Q: What does DFT-PBEsol give for ZrAg2KCsS4 (No. 3) (-1.2% (010) biaxial strain)?
A: The static dielectric constant is 11.7.

Task: estimate the DFT-r2SCAN result for CaCs2I4 (No. 139) (+1.6% biaxial strain in (001), no Poisson relaxation).
Answer: energy relative to the unstrained cell 2.430 meV/atom and mean in-plane stress, positive in tension 0.449 GPa

Q: What does rSCAN give for AgCd2InSe4 (I-42m) (remark: doubtful: it includes the strain energy of another functional's geometry)?
A: The formation energy is -0.64 eV per atom.

Task: estimate the HISS result for Ba2NaKBr6 (No. 146) (-0.75% (0001) biaxial strain).
Answer: computed band gap 6.25 eV

Q: What does DFT-PBEsol give for Zn5Au (No. 189)?
A: The volume is 14.3 Å³ per atom.

Q: What does DFT-r2SCAN give for ScPt2Zn (Fmmm)?
A: The density of states within about 0.4 eV of the Fermi level is 0.291 states/eV per atom.

Task: estimate the PET-MAD-S 1.6 (machine-learned potential) result for HfScMg (No. 107).
Answer: lowest optical phonon at the zone centre (negative if imaginary) 152.6 cm⁻¹

Q: What does MN15-L give for Li2HgSiTe4 (I-42m) (remark: doubtful)?
A: The hole mass (harmonic mean over directions) is 1.092 m_e.

Q: What does DFT-PBEsol give for Zn4MgO5 (No. 87)?
A: The electron effective mass is 0.22 electron masses.

Q: What does DD-PBE0 give for HfGeO4 (I-4m2) (on the lattice of HfSnO4)?
A: The computed band gap is 4.31 eV.

Task: estimate the DFT-PBEsol result for Bi2SbS (R-3m).
Answer: density of states within about 0.2 eV of the Fermi level 0.504 states/eV per atom and mean Fermi velocity 9.831 10⁵ m/s

Q: What does DFT-HSE06 give for Nb2Mo3N5 (P-6m2) (remark: doubtful: it includes the strain energy of another functional's geometry)?
A: The formation energy is -0.65 eV per atom.

Task: estimate the DFT-HSE06 result for Rh2LaGeP (No. 107).
Answer: density of states within about 0.2 eV of the Fermi level 0.390 states/eV per atom

Task: estimate the revTPSS result for ScK3Cl6 (No. 148) (+2.4% strain applied along the [0001] axis).
Answer: computed smallest direct gap 4.484 eV

Q: What does LC-ωPBE give for SrLi2I4 (No. 12)?
A: The elastic Debye temperature is 113.6 K.

Q: What does DFT-PBEsol give for Nb2O5 (Pmmn)?
A: The lowest optical phonon at the zone centre (negative if imaginary) is 37.47 cm⁻¹, the mean lattice thermal conductivity at 300 K is 9.040 W/(m K) and the mean lattice thermal conductivity at 300 K with a single isotope of each element is 9.044 W/(m K).
When Nb2O5 (amorphous) is measured, the thermal conductivity is 1.1 W/(m K) (film, 298 K, after heating to 500 C, picosecond thermoreflectance).

Task: estimate the SCAN result for Ge6SiO8 (No. 216).
Answer: computed band gap 2.79 eV

Task: estimate the DFT-r2SCAN result for PbMg2GeN4 (No. 31) (at the lattice parameters of Mg2SnGeN4) (remark: doubtful).
Answer: mean electronic relative permittivity 6.066 and long-wavelength refractive index (mean over directions) 2.463

Task: estimate the PET-OMat-S (machine-learned potential) result for GaFe3Si2 (No. 191) (+1.6% (0001) biaxial strain).
Answer: volume 13.8 Å³ per atom

Q: What does DFT-PBEsol give for Ta4Cu3 (P6/mmm)?
A: The computed band gap is 0.00 eV.

Task: estimate the GAM result for Al2In2PSb3 (No. 115).
Answer: lowest optical phonon at the zone centre (negative if imaginary) 48.74 cm⁻¹

Task: estimate the rVV10 result for 1T-TaSe2 (P-3m1) (-2% uniaxial strain along [1-100]).
Answer: volume 22.5 Å³ per atom
Measurements on unstrained TaSe2 (P63/mmc) find a volume of 21.58 Å³/atom (diffraction).

Q: What does DFT-r2SCAN give for Ga2Pd2CaSr (No. 164)?
A: The formation energy is -0.71 eV per atom.

Task: estimate the DFT-HSE06 result for Ta2ZrHfGe2 (No. 107).
Answer: volume 18.4 Å³ per atom